Computed values

Crystal	Space group	System	Method	Result	observed
Zn2C	P63/mmc	on the lattice of Al2C	GGA-PBEsol	density of states within about 0.2 eV of the Fermi level 0.457 states/eV per atom	-
rhombohedral rubidium dibromoiodide	R-3m	-	r²SCAN	density 4.037 g/cm³; mean distance to the nearest neighbour 2.972 Å; lattice constant a 6.403 Å; lattice constant c 12.94 Å; mean distance from the Rb site to its 8 nearest neighbours 3.742 Å	RbIBr2 (orthorhombic, Pnma): density = 3.84 g/cm³
monoclinic In4NP2As	Pm	-	GFN1-xTB (tight binding)	volume 24 Å³/atom	-
trigonal Mo4NbV	P-3m1	-	HSE	theoretical band gap 0.0 eV	-
AlB2-type scandium diboride	-	biaxially strained by -1.6% in the (0001) plane	HSE	theoretical band gap 0.0 eV	unstrained ScB2 (P6/mmm): band gap = 0 eV (a metal, no gap)
tetragonal Zn6CuV	P4/mmm	-	LDA	density of states within about 0.2 eV of the Fermi level 0.454 states/eV per atom	-
orthorhombic CuAgLa2	Amm2	-	r2SCAN+rVV10	volume 26 Å³/atom	-
white tin (tin)	-	biaxially strained by +1.6% in the (100) plane	HSE	theoretical band gap 0.0 eV	unstrained Sn (I41/amd): band gap = 0 eV (a metal, no gap)
L12 SnPt3	-	biaxially strained by +2% in the (001) plane	HSE	lowest optical phonon at the zone centre (negative if imaginary) 76.84 cm⁻¹	-
rhombohedral WNb3Ta2	R-3m	-	PET-OMat-S (machine-learned potential)	elastic constant C44 64.47 GPa; Poisson's ratio (Hill average) 0.372; longitudinal speed of sound in a polycrystal 4.733 km/s; transverse speed of sound in a polycrystal 2.139 km/s; elastic Debye temperature 271.0 K	-
tetragonal Ru4NbTi3	P4/mmm	-	HSE	density of states within about 0.2 eV of the Fermi level 0.252 states/eV per atom	-
Lu2Si2O7	C2/m	-	PET-OMAD-S (machine-learned potential)	bulk modulus 141 GPa	-